Computed values

trigonal InAlSb$_{2}$ [No. 156], uniaxial [11$\bar{2}$0] strain of +1.5% by r2SCAN (remark: without LO-TO splitting) → highest Γ-point phonon frequency 309 cm-1
tetragonal LiBeAs [No. 129], ε$_{biax}$ = +1.5% in the (110) plane by PBE (remark: without LO-TO splitting) → highest Γ-point phonon frequency 550 cm-1
sudovikovite (platinum(IV) selenide) by rev-vdW-DF2 (remark: without LO-TO splitting) → highest Γ-point phonon frequency 213 cm-1
rhombohedral Li$_{2}$ZrWO$_{6}$ [No. 146] by PET-OMat-S+D3(BJ) (machine-learned potential) (remark: without LO-TO splitting) → highest Γ-point phonon frequency 866 cm-1
3C-SiC [F-43m], +1.2% uniaxial strain along [001] by RPBE (remark: without LO-TO splitting) → highest Γ-point phonon frequency 764 cm-1; vs observed: unstrained SiC (3C (zinc blende), F-43m): highest zone-centre phonon = 797.5 cm⁻¹ (292 K, FTIR reflectance)
orthorhombic WPtSi [No. 62] by PBEsol (remark: without LO-TO splitting) → highest Γ-point phonon frequency 442 cm-1
δ-tungsten mononitride [No. 187], uniaxial [1$\bar{1}$00] strain of -1% by PBEsol (remark: without LO-TO splitting) → highest Γ-point phonon frequency 486 cm-1
tetragonal RhCuAl$_{2}$ [No. 123] by PBE (remark: without LO-TO splitting) → highest Γ-point phonon frequency 351 cm-1